With PBEsol, we obtain for ordered Zr0.5Ti0.5N (space group R-3m) (+1.5% biaxial strain in the (0001) plane) a lattice strain perpendicular to the (0001) planes of -1.209 %.
Calculations on HfTi3O8 (space group Immm) (+1.5% biaxial strain in the (001) plane) with PBEsol yield a calculated minimum direct band gap of 2.058 eV.
With PET-OMat-S (machine-learned potential), we obtain for YGa3 (space group Pm-3m) (remark: without LO-TO splitting) a highest phonon wavenumber at q = 0 (without LO–TO splitting) of 193 cm⁻¹.
Calculations on GeZrO3 (space group Pnma) with PBE (remark: doubtful: it includes the strain energy of another functional's geometry) yield an enthalpy of formation of -2.3 eV per atom.
With PET-OMAD-S (machine-learned potential), we obtain for NaHgSc2Te4 (space group P4/mmm) a polycrystalline shear modulus in the Voigt-Reuss-Hill approximation of 22.51 GPa, an isotropic Young's modulus in the Voigt–Reuss–Hill (VRH) scheme of 59.41 GPa, an elastic stiffness constant C11 of 110.2 GPa, an elastic stiffness constant C12 of 19.86 GPa, an elastic stiffness constant C13 of 31.23 GPa and an elastic stiffness constant C33 of 110.0 GPa.
With LDA, we obtain for Pb8SnSiGe2 (space group I4/mmm) a DOS near EF (about ±0.4 eV) of 0.406 states/eV per atom.
Calculations on Ba2TiSnO6 (space group Amm2) (+2.4% uniaxial strain along [001]) with PBEsol (remark: doubtful) yield a mh* (harmonic average over directions) of 1.095 m_e.
Calculations on Ta3WC4 (space group C2/c) with PBE yield an average volume per atom of 11 Å^3/atom.
Calculations on Ru3PtNi3Ge4 (space group P3m1) (-2.25% biaxial strain in the (0001) plane) with MACE-MPA-0 (machine-learned potential) yield an average volume per atom of 14 Å^3/atom.
With r2SCAN, we obtain for cubic antiperovskite Na3OCl a static relative permittivity of 15.
Calculations on Li2SrTaNbO7 (space group I4mm) with PBEsol yield a unit-cell parameter a of 3.947 Å, a lattice constant c of 18.08 Å, a calculated density of 5.745 g/cm3, a ⟨dNN⟩ of 2.028 Å, a d_min(Li–first shell) of 2.049 Å and a longest Li bond length in the first coordination shell of 2.054 Å.
Calculations on ordered Hf0.75Ti0.25O2 (space group P-4m2) (on the lattice of Hf3ZrO8) with PBEsol yield a calculated electronic band gap of 2.2 eV.
Calculations on L10 NiFe (space group P4/mmm) (at 3 GPa) with PBE yield a net magnetization of 1.6 μB/atom. In the lab, NiFe (alloy, Fm-3m) at ambient pressure shows a saturation moment per atom of 1.64 μB (magnetic induction).
With MACE-MPA-0 (machine-learned potential), we obtain for hexagonal Ni2In (space group P63/mmc) (at 16 GPa) an average volume per atom of 13 Å^3/atom. In the lab, Ni2In (P63/mmc) at ambient pressure shows a volume of 12.97 Å³/atom (diffraction).
Calculations on LaLuAl2O6 (space group P4/nbm) with r2SCAN yield an electron effective mass of 0.64 m_e.
Calculations on ordered NbAs0.75P0.25 (space group P1) (P1 order with 44% unlike pairs) with SevenNet-0 (machine-learned potential) yield an energy difference ΔE with respect to the Cm ordered configuration of 2.484 meV per atom.
With PBEsol, we obtain for B2 NiAl (space group Pm-3m) an average volume per atom of 12 Å^3/atom. Experimentally, it has a volume of 11.96 Å³/atom (diffraction).
With PBEsol, we obtain for In4GeO8 (space group C2/m) a calculated density of 6.352 g/cm3, a ⟨dNN⟩ of 2.009 Å, a unit-cell parameter a of 12.90 Å, a b of 3.236 Å, a lattice constant c of 10.19 Å and a conventional unit cell angle β of 125.8 degrees.
Calculations on InBN2 (space group P3m1) (at 6 GPa) with PBE yield a calculated minimum direct band gap of 0.780 eV.
Calculations on an atomically thin sheet of HgGeS2 with HSE06 (remark: doubtful) yield an ionisation energy of 6.3 eV.
With SevenNet-l3i5 (machine-learned potential), we obtain for Sc2GaAlO6 (space group P-6m2) (+1.6% uniaxial strain along [0001], other dimensions held) a strain energy of 2.277 meV per atom and a uniaxial stress (tension positive) of 4.096 GPa.
Calculations on ordered AlP0.5As0.5 (space group P3m1) with PBE yield a B0 of 75 GPa.
With PBE, we obtain for Si5Ge7 (space group Cm) (remark: doubtful: it includes the strain energy of another functional's geometry) an enthalpy of formation of 0.0 eV per atom.
Calculations on HfZrSn2O8 (space group C2/m) with WC yield an electron effective mass of 0.32 m_e.